First-principles data

Within PBEsol, Cr3Si-type Nb3Si is found to have a calculated band gap of 0.00 eV. Experiment gives Nb3Si (Pm-3n) a band gap of 0 eV (a metal, no gap).
Ba24Sc23SbO60 (space group Pm) was studied in HSE06, where its calculated band gap equals 3.03 eV.
Na2AgP (space group Cmcm) was studied in an optimally tuned hybrid with spin-orbit coupling, where its calculated band gap equals 1.41 eV.
Al4Bi2O9 (space group Pbam) was studied in an optimally tuned hybrid with spin-orbit coupling, where its calculated band gap equals 4.93 eV.
ZnLa2BaS5 (space group I4/mcm) was studied in HSE06, where its calculated band gap equals 2.29 eV.
Be2MgP2 (space group P-3m1) was studied in HSE06, where its calculated band gap equals 1.31 eV.
Within r2SCAN+rVV10, PdMnF6 (space group R-3) is found to have a calculated band gap of 1.59 eV.
Within DD-r2SCANH with spin-orbit coupling, Rb2NaZn2H5C4O14 (space group P21/c) is found to have a calculated band gap of 8.79 eV.
Within HSE06, TiGe2O6 (space group P42/mnm) is found to have a calculated band gap of 3.28 eV.
Within HSEsol, MgGe26Te27 (space group Fm-3m) is found to have a calculated band gap of 0.51 eV.
MoV3O6 (space group R3) was studied in HSE06, where its calculated band gap equals 1.75 eV.
CaH5B (space group Pmn21) was studied in HSE06, where its calculated band gap equals 4.83 eV.
Within r2SCAN, rock-salt HfB (space group Fm-3m) (spin-restricted) is found to have a calculated band gap of 0.00 eV. As measured, HfB (cubic, Fm-3m) has a band gap of 0 eV (a metal, no gap).
CaGa2Ge2O8 (space group C2/c) was studied in HSE06, where its calculated band gap equals 5.05 eV.
HgCuAgGeS4 (space group I-4) was studied in r2SCAN, where its calculated band gap equals 0.26 eV.
Within r2SCAN+rVV10, Ga2Sr2O5 (space group Pbca) is found to have a calculated band gap of 3.79 eV.
CaSHBr (space group P63mc) was studied in HSE06, where its calculated band gap equals 5.34 eV.
Within DD-r2SCANH with spin-orbit coupling, cubic double perovskite NbYBa2O6 is found to have a calculated band gap of 5.37 eV. As measured, it has a band gap of 3.8 eV (powder, diffuse reflectance).
Within r2SCAN+rVV10, BeMgTe2 (space group I-42d) is found to have a calculated band gap of 2.47 eV.
Within HSE06, Mg3ZnS4 (space group P-43m) is found to have a calculated band gap of 4.10 eV.
Within HSE06+D3, Hg2CdSeS2 (space group Cmc21) is found to have a calculated band gap of 0.88 eV.
Within r2SCANh, CuIn3Se5 (space group P1) is found to have a calculated band gap of 1.17 eV. Experimentally, CuIn3Se5 (phase not stated) has a band gap of 1.21 eV (298 K).
Within HSE06, Y2Mn2O7 (space group Fd-3m) is found to have a calculated band gap of 2.71 eV.
Within r2SCAN+rVV10, AgAlSnSe4 (space group I-4) is found to have a calculated band gap of 1.42 eV. When AgAlSnSe4 (tetragonal) is measured, the band gap is 1.85 eV.
Bi16CaSr7O48 (space group P-31m) was studied in HSE06, where its calculated band gap equals 2.91 eV.
Zn2Rh3La (space group P6/mmm) was studied in r2SCAN, where its calculated band gap equals 0.00 eV.
olivine-type ScLiSiO4 was studied in HSE06, where its calculated band gap equals 6.66 eV.
Within DD-r2SCANH with spin-orbit coupling, SnZn2GeN4 (space group Pmn21) is found to have a calculated band gap of 2.18 eV.
K3OBr (space group Pm-3m) was studied in HSE06, where its calculated band gap equals 2.20 eV.
AgCu2AsTe4 (space group I-42m) was studied in HSE06, where its calculated band gap equals 0.00 eV.
Hf3CBi (space group Cmcm) was studied in r2SCAN, where its calculated band gap equals 0.00 eV.
BiGdTe3 (space group R3m) was studied in HSE06+D3, where its calculated band gap equals 1.18 eV.